Compound, Space group, System, Theory, Volume [Å³ per atom], expt.
rocksalt BaO, -, (001) plane strained biaxially by +1.2%, r2SCAN+D4, 21.5, -
TiNbNi₂Zn₂ intermetallic, P-3m1, at a pressure of 5 GPa, PET-OMAD-S (machine-learned potential), 12.8, -
ScAgCuGa intermetallic, F-43m, -, SevenNet-l3i5 (machine-learned potential), 16.4, -
Al₂Y intermetallic, I4/mmm, -, DFT-LDA, 20.0, -
NbRhPb intermetallic, F-43m, -, r²SCAN, 20.4, -
Hf₂TiC₃ (hafnium titanium carbide), I4/mmm, -, r²SCAN, 11.8, -
MoAs (molybdenum arsenide), P-6m2, -, TM, 15.9, -
TiVMoCo intermetallic, F-43m, -, SCAN, 13.4, -
InPbSb₂ (indium lead antimonide), R-3m, -, HSE, 29.5, -
Ti₃Ir₂NiSi₃ (titanium iridium nickel silicide), P-62m, -, r²SCAN, 13.8, -
AgMg₂GaSe₄ (silver magnesium gallium selenide), I-42m, -, BEEF-vdW, 26.8, -
CoPdNi₂ intermetallic, R3m, (0001) plane strained biaxially by +1.2%, PET-OMat-S (machine-learned potential), 12.3, -
SrLaGa4, I-4m2, -, PET-MAD-S 1.6 (machine-learned potential), 24.2, -
Cs₃Ag₂I (cesium silver iodide), P4/mmm, -, HSE, 48.9, -
ordered In₀.₂₅Ga₀.₇₅P₀.₅Sb₀.₅, P3m1, (0001) plane strained biaxially by +3%, PET-OMat-S (machine-learned potential), 28.1, -
BaPbI (barium lead iodide), R-3m, uniaxially strained by +2% along [11-20], rev-vdW-DF2, 45.6, -
K₃BiTe₄ (potassium bismuth telluride), I-43m, -, PET-OMat-S (machine-learned potential), 39.3, -
TiNb₂Ru₃ intermetallic, P4/mmm, -, PET-OMat-S (machine-learned potential), 15.6, -
ordered AgAlS₀.₅Se₁.₅, C2, uniaxially strained by +3.6% along [100], r2SCAN+rVV10, 23.5, -
ordered Zr₀.₇₅Ti₀.₂₅Si, Pm, -, HSE, 16.8, -
HfTa2N, P4/nmm, -, PET-OMat-S (machine-learned potential), 15.2, -
BaLaS₂F, P4/nmm, -, HSE, 26.1, -
Na2GeBr3Cl, Amm2, -, r²SCAN, 28.6, -
Zr₃P₄ (zirconium phosphide), I-43d, -, GGA-PBEsol, 16.9, -
B2S3, Cmc21, -, DFT-LDA, 13.6, B2S3 (P21/c): volume 20.04 Å³/atom (diffraction)
SiC, Cmmm, -, GFN1-xTB (tight binding), 15.3, SiC (R3m): volume 10.33 Å³/atom (diffraction)
BaZnCu intermetallic, P-6m2, -, r²SCAN, 26.4, -
Sc₂Pd₂LiAu intermetallic, Amm2, -, r²SCAN, 17.2, -
ordered Rb₀.₅Na₀.₅Mg₀.₂₅Zn₀.₇₅As, Fmm2, at a pressure of 3 GPa, r2SCAN+D3(BJ), 22.3, -
ZrTaIr2, Pm, -, DFT-LDA, 16.6, -
YB2, Cmcm, -, N12, 13.1, YB2 (P6/mmm): volume 11.98 Å³/atom (diffraction)
TaMoVCrC₂, P4mm, uniaxially strained by -1% along [110], r²SCAN, 11.4, -